{"formula": "CuTlO2", "sg": "P63/mmc", "case": "under an applied pressure of 12 GPa", "xc": "GGA-PBE", "remark": "doubtful", "electronic DOS in a window of about ±0.2 eV centered on the Fermi energy [states/eV per atom]": 0.210}
{"formula": "BaMnSb2", "sg": "I4/mmm", "xc": "GGA-PBEsol", "cell length a [Å]": 4.377, "cell length c [Å]": 24.02, "mass density [g/cc]": 6.290, "nearest-neighbor distance averaged over all atoms [Å]": 2.997, "experiment": "a = 4.53, c = 24.34 Å (diffraction)"}
{"formula": "Sc2AgCu", "sg": "P4mm", "xc": "PET-MAD-S 1.6 (machine-learned potential)", "V/N [Å³/atom]": 19.0}
{"formula": "Ge2AlTaO6", "sg": "P4/mmm", "xc": "MACE-MPA-0 (machine-learned potential)", "heat of formation [eV atom⁻¹]": -2.11}